When NaY2FeO6 (space group R-3) is calculated with GGA-PBEsol (remark: without LO-TO splitting), the highest-frequency Γ mode without LO–TO splitting is 682 1/cm.

When La1 Pt5 (space group #191) (-0.8% uniaxial strain along [1-100]) is calculated with DFT-LDA (remark: doubtful), the density of states within about 0.2 eV of the Fermi energy is 0.726 states/eV per atom.

We ran DFT-LDA on InS (space group P63/mmc) and found that its calculated VBM–CBM gap is 0.6 eV. In experiments on InS (orthorhombic, Pnnm), the band gap is 2.07 eV (4.2 K).

When TiSn3S4Se4 (space group Cm) (+3% uniaxial strain along [100], other dimensions held) is calculated with GGA-PBEsol, the total energy per atom referenced to zero strain is 4.147 meV per atom and the uniaxial stress (tension positive) is 1.914 GPa.

We ran TPSS on rock-salt CrN (space group #225) (remark: not the ground state) and found that its density of states within about 0.2 eV of the Fermi energy is 0.829 states/eV per atom, its mean Fermi speed is 2.349 10⁵ m/s, its spin polarization ratio near the Fermi energy is 77.93 % and its largest atomic spin magnetic moment is 2.260 Bohr magnetons. As measured, it has an ordered moment of 2.4 μB (for Cr, in the orthorhombic phase below the Néel point, by neutron diffraction).

We ran rev-vdW-DF2 on S1 Se3 Sn4 (space group #25) (on the lattice of Zn4SSe3) and found that its avg. NN distance r_NN is 2.778 Å and its average distance from the Sn site to its 5 nearest neighbors is 2.840 Å.

When Si11 Sn1 (space group #8) is calculated with GFN1-xTB (tight binding), the longitudinal sound speed in the polycrystalline material is 7.295 km s⁻¹, the transverse acoustic velocity v_T in polycrystalline form is 4.036 km s⁻¹ and the Debye temperature Θ_D from the average sound velocity is 473.2 K.

When O2 Pb1 Se1 Zr1 (space group #123) (at 2.5 GPa) is calculated with PW91, the volume is 19 Å3/atom.

When zinc-blende SiGe (space group #216) (at 1 GPa) is calculated with Tersoff (force field) (remark: without LO-TO splitting), the highest-frequency Γ mode without LO–TO splitting is 453 1/cm. In experiments on Si0.5Ge0.5 (diamond-type random alloy, Fd-3m), the highest zone-centre phonon is 490 cm⁻¹ (film, 300 K, Raman scattering).

When Ir6AgNi (space group P-6m2) is calculated with vdW-DF-C09, the density of states within about 0.2 eV of the Fermi energy is 1.915 states/eV per atom, the spin polarization ratio near the Fermi energy is -4.08 % and the largest atomic spin magnetic moment is 0.247 Bohr magnetons.

We ran PBE+D3 on Na3 S3 Sb1 Se1 (space group #160) (-2.25% biaxial strain in the (0001) plane, other dimensions held) and found that its calculated VBM–CBM gap is 1.7 eV.

When Cd4 O5 Zn1 (space group #139) is calculated with GGA-PBE, the lowest optical phonon frequency at Γ (imaginary shown as negative) is -154.2 1/cm.

When Ga4 S1 Se3 (space group #156) is calculated with DFT-LDA, the volume is 23 Å3/atom.

We ran CHGNet 0.3.0 (machine-learned potential) on hexagonal close-packed Ag and found that its B_0 is 74 GPa. Experimentally, Ag (Fm-3m) has a bulk modulus of 103.8 GPa (300 K, adiabatic).

We ran SCAN on PdNi3GeSi3 (space group Pm) (+2% biaxial strain in the (100) plane) and found that its calculated VBM–CBM gap is 0.0 eV.

When Cl1 H1 Na6 S2 (space group #5) is calculated with GGA-PBEsol, the volume is 25 Å3/atom.